First-principles data

At the PW91 level, trigonal AgCuAl (P3m1) shows an average volume per atom of 15.3 A^3/atom. According to PBE, monoclinic SnGe₂Se₃ (C2/m) has an average volume per atom of 24.4 A^3/atom. At the r²SCAN level, monoclinic TaNb₄C₅ (C2/m) shows an average volume per atom of 11.2 A^3/atom. At the RPBE level, Sb (Im-3m) shows an average volume per atom of 27.9 A^3/atom. As measured, Sb (R-3m) has a volume of 29.96 Å³/atom (4 K, diffraction). At the AM05 level, tetragonal MgZnO₂ (P-4m2) shows an average volume per atom of 11.9 A^3/atom. At the PET-OMat-S (machine-learned potential) level, rhombohedral ZrTiN₂ (R-3m) (+1% (0001) biaxial strain) shows an average volume per atom of 11.0 A^3/atom. At the PET-MAD-S 1.6 (machine-learned potential) level, hexagonal Rh₂Al₅ (P6₃/mmc) shows an average volume per atom of 15.1 A^3/atom. At the PBE level, tetragonal HfZr₃O₈ (I-42m) (+0.5% strain applied along the [001] axis) shows an average volume per atom of 11.5 A^3/atom.